At the PBE+D3(BJ) level, the zinc-blende mercury selenide(1 1 0) surface [F-43m, cubic] (15.5 Å thick) shows an electron affinity χ of 5.1 eV.
In the lab, CoTi (Pm-3m) shows a formation enthalpy of -82.6 kJ/mol (298 K, direct synthesis calorimetry). According to vdW-DF, B2 CoTi (remark: doubtful: it includes the strain energy of another functional's geometry) has a formation energy per atom of -0.4 eV per atom.
In experiments on ScAlO3 (perovskite, Pnma), the shear modulus is 140 GPa (isotropic aggregate value). According to SevenNet-l3i5+D3(BJ) (machine-learned potential), scandium aluminate (ScAlO3) [R3c, rhombohedral] has an isotropic shear modulus μ (Hill approximation) of 98.88 GPa, a VRH-averaged elastic modulus E of 253.5 GPa, an elastic stiffness coefficient c11 of 372.3 GPa, an elastic stiffness coefficient c12 of 174.8 GPa, an elastic stiffness coefficient c13 of 112.1 GPa and an elastic stiffness coefficient c33 of 254.8 GPa.
According to GGA-PBEsol, Al substituting for Si in Ge2SiN4 [Imma] (1 in 4) has an a of 5.718 angstrom, a unit cell dimension b of 5.727 angstrom, a c-axis lattice parameter of 8.098 angstrom, an average bond length at the dopant site (6 nearest neighbors) of 1.986 angstrom and a per-atom volume change ΔV/V0 of 1.123 %.
At the GGA-PBEsol level, R8 tin shows a mean density of states in a window of roughly ±0.4 eV centred on EF of 0.262 states/eV per atom.
According to GGA-PBEsol, Na3AsSe4 [P-421c] has an elastic stiffness coefficient c44 of 5.54 GPa.
At the GFN1-xTB (tight binding) level, a neutral germanium vacancy (site 2 of 3) in ordered Ge0.875Si0.125 [R3, rhombohedral] (32-atom supercell) shows a mean density of states in a window of roughly ±0.4 eV centred on EF of 0.317 states/eV per atom.
At the GGA-PBEsol level, the FeMnB2(0 1 0) surface [Pmc21, orthorhombic] (4.0 Å thick) shows a net magnetization of 0.7 μB per atom.
At the GGA-PBEsol level, PbAuNa [Fmmm, orthorhombic] shows a V/N of 24 Å^3/atom.
According to GGA-PBE, a (010) film of CaSb2 (about 9 Å thick, with Ba for the outermost Ca) has a nearest-neighbor distance averaged over all atoms of 3.042 angstrom, a thickness excluding van der Waals radii of 7.381 angstrom and a nearest-neighbor distance between a substituted site and the rest of the film of 3.456 angstrom.
In the lab, In2O3 (Ia-3) shows an ionisation energy of 8.15 eV. At the GGA-PBE level, the rh-indium oxide(10-11) surface (4.6 Å thick) shows an ionization potential of 5.9 eV.
At the GGA-PBEsol level, the (110) surface of TiWGe2Si2 [F222] (4.1 Å film) shows an electron affinity χ of 4.3 eV.
According to PBE+D3(BJ), GaAlNAs [P3m1] has a mean density of states in a window of roughly ±0.2 eV centred on EF of 0.136 states/eV per atom.
At the DFT-LDA level, the HfSiC2(11-20) surface [R3m, rhombohedral] (8.2 Å thick) shows an electron affinity χ of 3.1 eV.
According to DFT-LDA, a neutral titanium vacancy in TiBa3O5 [I4/mcm, tetragonal] (36-atom supercell) (remark: doubtful) has a largest atomic spin magnetic moment of 0.608 μ_B.
At the GGA-PBE level, a 2D form of α-titanium trichloride (thickness 1 layer) shows a mean density of states in a window of roughly ±0.2 eV centred on EF of 0.688 states/eV per atom, a spin polarization near the Fermi level of 100 % and a largest atomic spin magnetic moment of 0.922 μ_B.
At the GGA-PBEsol level, a (110) film of GaSb (about 11 Å thick) shows an electron affinity χ of 4.2 eV.
According to GGA-PBEsol, the NbVO4(1 0 0) surface [I-4m2, tetragonal] (7.7 Å thick) has a net magnetization of 0.3 μB per atom.
At the DFT-LDA level, the (11-20) surface of PtCuAl3 [P3m1] (4.2 Å film) shows an E_vac − EF of 4.6 eV.
At the PBE+D3(BJ) level, neutral germanium on the tin site (site 1 of 2) in ordered Sn0.75Ge0.25O2 [Cmmm, orthorhombic] (relative to the pure elements, supercell of 48 atoms) (remark: doubtful: it includes the strain energy of another functional's geometry) shows an energy of formation of -0.1 eV.
At the GLLB-SC level, SbAsS3 [Pmn21, orthorhombic] shows a hole effective mass (harmonic mean over directions) of 0.744 m_e.
In the lab, NaTaO3 (orthorhombic perovskite, Pnma) shows a formation enthalpy of -2.856 eV/atom (powder, 298 K, oxide melt solution calorimetry with thermochemical cycle). At the WC level, sodium tantalate (NaTaO3) [R3c, rhombohedral] shows a formation energy per atom of -2.7 eV per atom.
When SiO2 (amorphous) is measured, the electron affinity is 0.9 eV (298 K). At the HSE06@PBE level, the (0 0 1) surface plane of stishovite (silica) (8.1 Å thick) shows an electron affinity χ of 3.7 eV.
According to DFT-LDA, the (11-20) surface of Ca2N [R-3m] (8.9 Å film) has a mean density of states in a window of roughly ±0.2 eV centred on EF of 0.340 states/eV per atom.
At the optB86b-vdW level, a sheet of BiSbSe2Te [R3m] (1 layer) shows an electron affinity χ of 4.8 eV.
According to r²SCAN, a neutral indium vacancy in ordered In0.5GaAl0.5O3 [R3, rhombohedral] (relative to the pure elements, supercell of 40 atoms) (remark: doubtful: it includes the strain energy of another functional's geometry) has an energy of formation of 8.7 eV.
In the lab, bulk Sb2Se3 (orthorhombic, Pnma) shows a smallest direct gap of 1.17 eV (298 K). At the HSE06@PBE level, a sheet of orthorhombic Sb2Se3 [Pnma] (1 layer) shows a calculated smallest direct gap of 1.384 eV.
According to PET-OMat-S (machine-learned potential), the Ti2Hf(1 0 0) surface [C2/m, monoclinic] (10.6 Å thick) has a surface energy γ of 1.8 J/m2.
At the GGA-PBE level, gallium-site mercury in ordered Ga0.5Al1.5O3 [R3, rhombohedral] (1 in every 4 substituted) shows an a of 4.923 angstrom, a c-axis lattice parameter of 13.34 angstrom, an average bond length at the dopant site (6 nearest neighbors) of 2.254 angstrom and a per-atom volume change ΔV/V0 of 2.863 %.
According to r²SCAN, the (010) surface of Ti2CN [Pmmn] (4.2 Å film) has a mean density of states in a window of roughly ±0.2 eV centred on EF of 0.382 states/eV per atom.
According to rev-vdW-DF2, the B27 titanium monosilicide(0 0 1) surface (9.9 Å thick) has an E_vac − EF of 4.3 eV.
According to r²SCAN, MnS2 [P-1] has a hole effective mass (harmonic mean over directions) of 1.251 m_e.